DFT results

NiCrF6 (R-3) (on the lattice of NiMoF6) was studied in r²SCAN (remark: without LO-TO splitting), where its highest optical phonon frequency at Γ equals 568 cm-1.

Within r²SCAN, ordered Mg0.25Zn0.5Cd0.25Te (Pm) is found to have an atomic volume of 31.5 A^3/atom.

Within PET-OMAD-S+D3(BJ) (machine-learned potential), NaAgSe (F-43m) is found to have an atomic volume of 21.0 A^3/atom.

Within r2SCAN+rVV10, GeBi2Se4 (R-3m) is found to have a softest optical mode frequency at q = 0 (negative if unstable) of 10.33 cm-1.

SiMoO5 (C2/c) was studied in HSE06, where its atomic volume equals 12.7 A^3/atom.

Within PET-OMat-S (machine-learned potential), YZnNiGe2 (F222) is found to have an atomic volume of 17.1 A^3/atom.

Within PBEsol, LaIrAs (I41md) (+2% biaxial strain in the (100) plane, other dimensions held) is found to have a softest optical mode frequency at q = 0 (negative if unstable) of 55.11 cm-1.

Ga2Se2Te (I41md) (+1% uniaxial strain along [001]) was studied in LDA, where its atomic volume equals 27.6 A^3/atom. Experimentally, unstrained Ga2Se2Te (I41md) has a volume of 28.26 Å³/atom (diffraction).